GGA-PBE predicts that Lu5Sc2Ir2S2 [Imm2] has an energy of formation of -1.11 eV per atom.
HSE predicts that Ba3Si2O7 [C2/m] has a net moment of 0.00 μB per atom.
r2SCAN+U gives BaMn(CO3)2 [R-3] a density of 3.99 g/cm³ and an energy above competing phases of 15 meV/atom.
r²SCAN predicts that Ca5(O2)4Cl2 [C2] has a volume of 15.4 Å³ per atom.
r2SCAN with independent particles and HSE06's gap gives NaAg(NO2)2 [Cm] (gap: HSE06, wavelength: 589, thickness: 500) an electronic permittivity by independent particles of 3.04.
r²SCAN predicts that Cs2Te [P63/mmc] has a net moment of 0.00 μB per atom.
r2SCAN+U+rVV10 gives Cs2MnBr2Cl4 [I4/mmm] a net moment of 0.00 μB per atom.
HSE gives BiCdO2Br [Cmcm] a theoretical band gap of 2.89 eV. As measured, BiCdO2Br (alloy, I4/mmm) has a band gap of 2.76 eV (nanostructure, diffuse reflectance).
GGA-PBE gives MoRe [Pm-3m] a net moment of 0.00 μB per atom.
r2SCAN+U+rVV10 predicts that MnZrI6 [P-31c] has a largest atomic moment of 4.61 μB, a magnetisation of 0.00 T and a lead of parallel spins over the best other order of -1 meV per magnetic atom.
r²SCAN predicts that HfNbCo2 [Fm-3m] has a largest atomic moment of 1.55 μB, a magnetisation of 0.59 T, a size of the spin polarisation at Fermi level of 79 % and a lead of parallel spins over the best other order of 11.5 meV per magnetic atom.
r²SCAN gives Y2Fe3Co [R-3m] an energy of formation of -0.05 eV per atom.
r2SCAN+rVV10 gives spinel CdIn2Se4 an energy of formation of -0.71 eV per atom.
HSE predicts that dolomite-type SrMg(CO3)2 has a volume of 11.6 Å³ per atom.
r2SCANh gives LiAsO3 [Pnma] a theoretical band gap of 4.31 eV.
GGA-PBEsol gives NaLaMnH7 [P-421m] a volume of 9.8 Å³ per atom.